Computed values

Crystal & Symmetry & System & Theory & Remark & Result & experiment \\
\hline
gallium niobate(100) slab & C2/m, No. 12 & thickness t = 17.9 Å & RPBE & - & calculated lowest direct band-gap energy E_dir 3.476 eV & - \\
InAlSb2 & R3m, No. 160 & neutral Sb on the Al site (Sb_Al), supercell size: 28 atoms, reference: pure elements & MACE-MPA-0 (machine-learned potential) & - & formation energy E_f 1.06 eV & - \\
aluminium phosphide & Pa-3, No. 205 & neutral Al-site vacancy (V_Al), 32-atom supercell, Al-rich conditions & PBEsol & - & formation energy E_f 3.55 eV & - \\
NiGaS2Cl2 & - & two-dimensional (2D) nanosheet & r2SCAN & - & calculated band-gap energy 0.00 eV & - \\
K4ZnCd3O6 & P1, No. 1 & - & PBE+D3(BJ) & - & formation energy per atom -1.25 eV/atom & - \\
HfTi2N3 & P-3m1 & - & PBEsol & - & elastic stiffness c33 493.0 GPa; elastic stiffness c44 213.6 GPa; Hill-averaged Poisson ratio 0.234; speed of sound (longitudinal, polycrystalline) 7.817 km/s; isotropic aggregate VS 4.605 km/s; Debye temperature from elastic constants 704.7 K & - \\
MoSeTe & P3m1, No. 156 & neutral Se-site vacancy (V_Se) (site 1 of 4), supercell of 36 atoms & rev-vdW-DF2 & - & mean radial shift ⟨Δr⟩ of the defect's first neighbours (negative if inward) 0.213 Å; largest displacement of a host atom 0.324 Å & - \\
RbGeCl3 & P21/m & - & PBEsol & doubtful & c-axis length 7.841 Å & a = 7.988, b = 6.941, c = 5.8 Å (diffraction, on the paper's own axes) \\
Li2TaNbO6 & R3, No. 146 & - & PBE0@PBE & - & calculated largest energy gap near the Fermi level 6.148 eV; calculated HOMO-LUMO energy gap ΔEHL 6.148 eV & - \\
W2S5O & I4/mmm, No. 139 & - & SCAN & doubtful: it includes the strain energy of another functional's geometry & formation energy per atom -0.30 eV/atom & - \\
In3PAsSb(010) slab & Imm2, No. 44 & thickness t = 4.4 Å & r2SCAN & doubtful: it includes the strain energy of another functional's geometry & surface energy γ 0.45 J m-2 & - \\
MnVO4 & Cmmm & Ti substituting for V, 12.5% Ti & PBEsol & - & density of states within about 0.4 eV of the Fermi energy 0.402 states/eV per atom; spin polarisation in the vicinity of the Fermi level -17.28 %; net spin magnetization integrated over the cell 25.51 Bohr magnetons; maximum atom-resolved spin moment 2.287 Bohr magnetons & - \\